Calculated properties

Formula & Symmetry & Functional & Volume per atom [Å³/atom] & measured \\
\hline
AuCu$_4$ & I4/m, No. 87 & r²SCAN & 13 & - \\
MgCu2SiSe4 & I-42m & HISS & 22 & MgCu2SiSe4 (Pmn21): volume = 21.98 Å³/atom (293 K, diffraction) \\
WNb5C6 & P-6m2 & optB88-vdW & 11 & - \\
CuNi$_2$Al$_3$ & P4/mmm, No. 123 & PBEsol & 12 & - \\